{"formula": "NdSbTe", "sg": "P4/nmm", "xc": "r2SCAN+rVV10", "mean atomic volume [Å3/atom]": 29.8}
{"formula": "NiPt(CN)6", "sg": "Fm-3m", "xc": "r2SCAN+rVV10", "mean atomic volume [Å3/atom]": 20.0}
{"formula": "triclinic WO₂(TeO₃)", "sg": "P-1, No. 2", "xc": "r2SCAN+D4", "mean atomic volume [Å3/atom]": 13.8}
{"formula": "trigonal Na₁₅U₂P₃", "sg": "P-3m1, No. 164", "xc": "DFT (r2SCAN)", "mean atomic volume [Å3/atom]": 35.6}
{"formula": "cubic yttrium difluoride", "sg": "Fm-3m, No. 225", "xc": "DFT (PBE)", "mean atomic volume [Å3/atom]": 14.7}
{"formula": "tetragonal Rb₂HgSiTe₄", "sg": "I-42m, No. 121", "xc": "hybrid DFT (HSE06)", "mean atomic volume [Å3/atom]": 36.4}
{"formula": "tetragonal Th₂ScH₆", "sg": "I4/mmm, No. 139", "xc": "r2SCAN+rVV10", "mean atomic volume [Å3/atom]": 12.0}
{"formula": "Li2O3(O2)", "sg": "Pmn21", "xc": "DFT (r2SCAN)", "mean atomic volume [Å3/atom]": 10.1}
{"formula": "tetragonal LiIrGe", "sg": "P4/nmm, No. 129", "xc": "DFT (PBEsol)", "mean atomic volume [Å3/atom]": 16.4}
{"formula": "Li2GaAlTe4", "sg": "I-4", "xc": "r2SCAN+rVV10", "mean atomic volume [Å3/atom]": 29.6}
{"formula": "tetragonal MnTcO₄", "sg": "I4₁md, No. 109", "xc": "r2SCAN+U", "mean atomic volume [Å3/atom]": 10.6}
{"formula": "triclinic Ca₂Ti₅O₁₂", "sg": "P-1, No. 2", "xc": "DFT (r2SCAN)", "mean atomic volume [Å3/atom]": 12.6}
{"formula": "Ba3Ag2AuBi3", "sg": "Cmcm", "xc": "DFT (r2SCAN)", "mean atomic volume [Å3/atom]": 33.4}
{"formula": "hexagonal Zr₃Rh₂IrSn₃", "sg": "P-62c, No. 190", "xc": "DFT (r2SCAN)", "mean atomic volume [Å3/atom]": 19.1}
{"formula": "SrRhO3", "sg": "Imma", "xc": "DFT (r2SCAN)", "mean atomic volume [Å3/atom]": 12.1}
{"formula": "monoclinic LaPtH₅", "sg": "P2₁, No. 4", "xc": "DFT (r2SCAN)", "mean atomic volume [Å3/atom]": 10.5}
{"formula": "Na3La3SnGe2", "sg": "Pmc21", "xc": "DFT (r2SCAN)", "mean atomic volume [Å3/atom]": 28.1}
{"formula": "rhombohedral Zr₂Co₃Be", "sg": "R-3m, No. 166", "xc": "DFT (r2SCAN)", "mean atomic volume [Å3/atom]": 13.6}
{"formula": "Li2CrMoO4", "sg": "Pmc21", "xc": "DFT (r2SCAN)", "mean atomic volume [Å3/atom]": 9.0}
{"formula": "Sc2Mn3Al4", "sg": "I4/mmm", "xc": "DFT (r2SCAN)", "mean atomic volume [Å3/atom]": 16.4}
{"formula": "tetragonal ordered Mg₀.₅Zn₀.₅Pt", "sg": "P4/mmm, No. 123", "xc": "DFT (r2SCAN)", "mean atomic volume [Å3/atom]": 14.8}
{"formula": "GaS", "sg": "Pnnm", "xc": "DFT (r2SCAN)", "mean atomic volume [Å3/atom]": 22.8, "experiment": "GaS (P63/mmc): volume = 21.57 Å³/atom (diffraction)"}
{"formula": "NaFeO2", "sg": "P41212", "xc": "DFT (PBE)", "mean atomic volume [Å3/atom]": 14.2, "experiment": "NaFeO2 (Pna21): volume = 13.60 Å³/atom (diffraction)"}
{"formula": "cubic BiIrS", "sg": "P2₁3, No. 198", "xc": "DFT (PBE)", "mean atomic volume [Å3/atom]": 20.0}
{"formula": "rhombohedral CuMn₂Cr₂Se₆", "sg": "R-3, No. 148", "xc": "DFT (r2SCAN)", "mean atomic volume [Å3/atom]": 19.7}
{"formula": "rhombohedral Sc₃InO₆", "sg": "R3, No. 146", "xc": "r2SCAN+rVV10", "mean atomic volume [Å3/atom]": 11.9}
{"formula": "H2SO4", "sg": "C2/c", "xc": "DFT (r2SCAN)", "mean atomic volume [Å3/atom]": 11.1, "experiment": "volume = 11.15 Å³/atom (diffraction)"}
{"formula": "hexagonal LuCo₄B", "sg": "P6/mmm, No. 191", "xc": "DFT (r2SCAN)", "mean atomic volume [Å3/atom]": 12.0}
{"formula": "orthorhombic LiSc₂CoC₄", "sg": "Immm, No. 71", "xc": "DFT (r2SCAN)", "mean atomic volume [Å3/atom]": 10.6}
{"formula": "triclinic H₄P₂O₂", "sg": "P1, No. 1", "xc": "r2SCAN+D4", "mean atomic volume [Å3/atom]": 11.5}
{"formula": "tetragonal Na(ClO₄)He₄", "sg": "P-42m, No. 111", "xc": "PBE0", "mean atomic volume [Å3/atom]": 23.4}
{"formula": "NaGaGeSe4", "sg": "I-4", "xc": "HSEsol", "mean atomic volume [Å3/atom]": 26.5}